Computed values

We ran HISS on MgVO3 (space group Cmcm) ((100) in-plane biaxial strain of +0.8%) and found that its net moment is 0.20 μB/atom.
When BaCrF6 (space group R-3m) (P = 4 GPa) is calculated with DFT-LDA, the net moment is 0.25 μB/atom.
We ran PBEsol+U on NdRuSi3 (space group I4mm) (remark: doubtful: the cell isn't fully relaxed) and found that its net moment is 0.61 μB/atom.
When Eu4Sb2O (space group I4/mmm) is calculated with WC, the net moment is 4.00 μB/atom.
When ScMnAsO (space group P4/nmm) ((001) in-plane biaxial strain of +0.5%) is calculated with HSE06 hybrid DFT, the net moment is 1.18 μB/atom.
We ran PBEsol+SOC on Sr2Au2CoO2S2 (space group I4/mmm) and found that its net moment is 0.24 μB/atom.
We ran mTASK on monoclinic wolframite-type CuWO4 (remark: not the ground state) and found that its net moment is 0.17 μB/atom.
When VS2 (space group R-3m) (+0.8% biaxial strain in the (0001) plane) is calculated with r2SCAN+rVV10, the net moment is 0.29 μB/atom.
We ran DFT (PBEsol) on YIrCoO6 (space group P312) (remark: not the ground state) and found that its net moment is 0.31 μB/atom.
We ran r2SCAN meta-GGA on Co2MnFe (space group P4/mmm) and found that its net moment is 2.27 μB/atom.
We ran DFT (PBEsol) on V3Co6ZnGa2 (space group Immm) and found that its net moment is 0.42 μB/atom.
When Fe4CoGa (space group P4/mmm) is calculated with r2SCAN meta-GGA, the net moment is 2.03 μB/atom.
We ran optB86b-vdW+U on MnPd2O6 (space group P-31m) and found that its net moment is 0.33 μB/atom.
When MnIr3 (space group P2/m) is calculated with r2SCAN meta-GGA, the net moment is 0.00 μB/atom.
We ran TPSS on TiNbF6 (space group Fm-3m) and found that its net moment is 0.38 μB/atom.
In experiments on Fe3Sn (P63/mmc), the saturation moment per atom is 1.7 μB (single crystal, 2 K, SQUID magnetometry). We ran PBEsol+SOC on hexagonal Fe3Sn and found that its net moment is 1.75 μB/atom.